How well do first-principles methods describe NaSr4B3N6 (Im-3m)?

Volume: measured: 15.48 Å³/atom (diffraction) | calculated: r²SCAN 15.28 Å³/atom; PET-OMat-S (machine-learned potential) 15.67 Å³/atom; GGA-PBE 15.57 Å³/atom; r2SCAN+rVV10 15.11 Å³/atom; WC 15.13 Å³/atom; LAK 15.56 Å³/atom; HISS 15.16 Å³/atom; SG4 15.04 Å³/atom; HSE06 15.3 Å³/atom; LDA 14.62 Å³/atom; GGA-PBEsol 14.98 Å³/atom; PET-OMAD-S (machine-learned potential) 15 Å³/atom; rVV10 15.51 Å³/atom
Density: measured: 3.754 g/cm³ (cubic, calculated from X-ray cell) | calculated: r²SCAN 3.8 g/cm³; GGA-PBEsol 3.88 g/cm³; GGA-PBE 3.73 g/cm³; r2SCAN+rVV10 3.85 g/cm³
Lattice constant a: measured: 7.568 Å (X-ray diffraction) | calculated: r²SCAN 7.536 Å